Se(111) surface (No. 221), 9.7 Å thick layer / PBEsol / calculated band gap 0.0 eV; vs lab value: bulk Se (hexagonal selenium, P3121): band gap = 1.8 eV (quoted experimental value)
HfNbCSn, (10-10) surface slab, ~8 Å thick, outermost Sn replaced by Ge / HISS / calculated band gap 0.0 eV
β-RbCrCl<sub>3</sub>(100) surface, 12.0 Å thick layer / HISS (remark: not the ground state) / largest spin moment on one atom 3.635 μB
TiMnPtAl(110) surface (No. 216), 4.2 Å thick layer / r2SCAN+rVV10 (remark: doubtful) / work function 4.4 eV
Sc5Ru4Au (P4/mmm), (110) surface, 4.5 Å film / PET-MAD-S 1.6 (machine-learned potential) / surface energy 1.9 J/m2
ScInTe<sub>3</sub> (No. 9), Y substituting for Sc (YSc), 1/6 substitution / r2SCAN+rVV10 / substitution energy -0.5 eV
Sc<sub>2</sub>InS, (11-20) surface slab, around 9 Å in thickness, indices relative to the ordered structure's axes, outermost S exchanged for Te / LDA / density of states within about 0.2 eV of the Fermi level 0.801 states/eV per atom
Hf<sub>5</sub>Zr<sub>2</sub>C<sub>3</sub>N<sub>4</sub> (No. 8), Bi substituting for Zr (BiZr) (next to 3 C and 3 N), 1/6 substitution / PET-MAD-S 1.6 (machine-learned potential) / substitution energy 6.9 eV
Ga<sub>2</sub>Al<sub>3</sub>BAs<sub>6</sub> (No. 8), neutral Al self-interstitial (Al<sub>i</sub>), 72-site supercell / r2SCAN+D3(BJ) / calculated widest gap near the Fermi level 0.538 eV / calculated gap between filled and empty levels 0.538 eV
Fe<sub>2</sub>Pt (No. 62) / PBEsol+DMFT / largest lasting moment of a d shell in the paramagnet 2.214 μB / largest instantaneous moment of a d shell 2.607 μB
ordered Sn<sub>0.5</sub>Si<sub>3.5</sub>C (No. 8), neutral Si vacancy (VSi) (site 2 of 7), 30-site supercell / PBEsol / density of states within about 0.4 eV of the Fermi level 0.157 states/eV per atom
orthorhombic Mo<sub>2</sub>C(110) surface, 7.4 Å thick layer / HSE06 (remark: doubtful: it includes the strain energy of another functional's geometry) / surface energy 3.1 J/m2
In4PAs3 (Pmn21), (110) surface, 8.3 Å film / r2SCAN+SOC / electron affinity 4.1 eV
ZrPt<sub>6</sub>Cu (No. 123) / PET-OMAD-S (machine-learned potential) / volume 15 Å³/atom
Sc<sub>4</sub>InAl<sub>2</sub>N<sub>7</sub> (No. 8), neutral In-on-Sc antisite defect (InSc) (site 1 of 4), 42-site supercell / r2SCAN / calculated widest gap near the Fermi level 1.540 eV / calculated gap between filled and empty levels 1.540 eV
SrCaCu<sub>4</sub>Al<sub>6</sub> (No. 191) / HSE06 (remark: doubtful) / density of states within about 0.4 eV of the Fermi level 0.220 states/eV per atom
Sr<sub>2</sub>SH<sub>2</sub> (No. 164) / r2SCAN / volume 21 Å³/atom
Ti2FeRuAl4 (P-4m2) / vdW-DF2 / calculated band gap 0.2 eV
Sr<sub>3</sub>BeN<sub>2</sub>O (No. 123) / PBEsol (remark: without LO-TO splitting) / highest zone-center phonon frequency 1202 cm-1
Mg<sub>4</sub>Bi<sub>2</sub>N(100) surface (No. 139), 4.3 Å thick layer / r2SCAN / surface energy 0.6 J/m2
Rb2CaMgSb2 (P-4m2), neutral Sb vacancy, 24-atom cell / mTASK / largest spin moment on one atom 0.060 μB
MgCd2O3 (Cmc21), (100) surface, 15.8 Å film / r2SCAN+D3(BJ) / electron affinity 4.6 eV
BaPdO<sub>3</sub> (No. 186) / PBEsol+DMFT / largest lasting moment of a d shell in the paramagnet 0.033 μB / largest instantaneous moment of a d shell 1.105 μB
YIn3N4 (Pm-3m) / r2SCAN (remark: doubtful: the average over energy may be far from the value at the Fermi level itself, and can even change the other way) / density of states within about 0.4 eV of the Fermi level 0.117 states/eV per atom